Calculated properties

r2SCAN meta-GGA run on AgCu2PS4 (120) surface in Pmn21 finished: E_surf = 0.22 J m-2
HSE06 hybrid DFT run on AgMgF3 in R-3c finished: theoretical band gap Eg = 4.29 eV
r2SCAN+rVV10 run on Pr2O2Se in P-3m1 finished: volume per atom = 19.9 Å³/atom; vs lab value: volume 19.57 Å³/atom (diffraction)
HSE06 hybrid DFT run on Bi3O2S3 in C2/m finished: theoretical minimum direct band gap = 0.93 eV
Boltzmann equation in r2SCAN+rVV10 run on Tl2MgSnTe4 in I-42m finished: ratio of coherence conductivity κc to total lattice thermal conductivity κL at room temperature (BTE with the r2SCAN functional) = 19.11 %, max/min LTC anisotropy at room temperature (DFT-r2SCAN + BTE) = 2.07, lattice thermal conductivity along the least conductive direction at room temperature (BTE, r2SCAN) = 0.28 W/(m K), mean relative phonon linewidth at room temperature (BTE, r2SCAN) = 7.03 %, orientation-averaged phonon thermal conductivity at room temperature from r²SCAN Boltzmann transport calculations = 0.37 W/(m K)
r2SCAN meta-GGA run on CsGaS3 in P21/c finished: volume per atom = 29.8 Å³/atom
HSE06 hybrid DFT run on Tl2Hg3S4 in C2/c finished: theoretical band gap Eg = 2.33 eV; vs lab value: optical gap 2.05 eV (at an unstated temperature)
r2SCAN meta-GGA run on TiCo3Ga2 in P-3m1 finished: density ρ = 8.33 g/cm³, energy relative to competing phases = 8 meV per atom, cohesive energy = 4.48 eV per atom, N(EF) = 0.25 per eV per atom
r2SCAN meta-GGA run on CaHoFe2O6 in Pmn21 (remark: 4f moments left out) finished: magnetization M = 0.00 μB per atom
HSE06 hybrid DFT run on SiAsN3 in P21 finished: a-axis lattice thermal conductivity at room temperature (BTE, HSE06) = 66.74 W/(m K), lattice thermal conductivity along the b axis at room temperature from the Boltzmann transport equation with HSE06 = 71.59 W/(m K), lattice part of the thermal conductivity parallel to c at room temperature (Boltzmann transport theory, HSE06 hybrid DFT) = 63.73 W/(m K), phonon mean free path at which the normalized cumulative κL reaches 0.5 (BTE with HSE06, T = 300 K) = 310.3 nm, HSE06-BTE average κ_lat at room temperature with no isotope scattering = 65.90 W/(m K), relative contribution of four-phonon processes to the scattering of heat-carrying modes at room temperature, from the Boltzmann transport equation with HSE06 = 4.4 %
Boltzmann equation in PBEsol run on stannite-type Cu2CdSiTe4, temperature: 300 finished: average phonon thermal conductivity at room temperature from Boltzmann transport with the PBEsol functional = 5.28 W/(m K), PBEsol Boltzmann-transport lattice thermal conductivity κl along the lowest-κ direction at room temperature = 4.53 W/(m K), ratio of highest to lowest directional lattice thermal conductivity at room temperature from the Boltzmann transport equation with PBEsol = 1.25, phonon ⟨Γ/ω⟩ at room temperature (PBEsol, BTE) = 1.47 %, fraction of lattice thermal conductivity due to wave-like tunneling at room temperature from the Boltzmann transport equation with PBEsol = 1.67 %
AMSET without the carriers' screening of phonons (r2SCAN's bands fitted to HSE06's, with spin-orbit coupling) run on Ge2TeSe in R3m, temperature: 900, bands: hse06, carriers: electrons, doping: 19 finished: polar optical phonon scattering rate of electrons in the pure crystal at 900 K = 58.0 per ps, Seebeck coefficient calculated with AMSET at 900 K and an electron concentration of 10¹⁹ cm⁻³ = -343 μV/K
r2SCAN+U run on Ba2CeCu4O8 in Cmmm finished: maximum local moment m_max = 0.60 μB, volume magnetization μ0M = 0.00 T, absolute spin polarisation at the Fermi level = 0.00 %, energy change from FM to the most stable non-FM ordering = -104 meV per magnetic atom
HSE06 hybrid DFT run on Ga2SnTe in P-4m2 finished: theoretical minimum direct band gap = 0.37 eV, theoretical band-gap energy (incl. SOC) = 0.17 eV, density ρ = 5.30 g/cm³, energy relative to competing phases = 50 meV per atom
r2SCAN+rVV10 run on Pb9(ClO4)2F16 in R-3 finished: volume per atom = 16.3 Å³/atom; vs lab value: volume 16.84 Å³/atom (150 K, diffraction)
r2SCAN+rVV10 run on Nb8Fe (0001) surface in R-3 finished: E_surf = 2.70 J m-2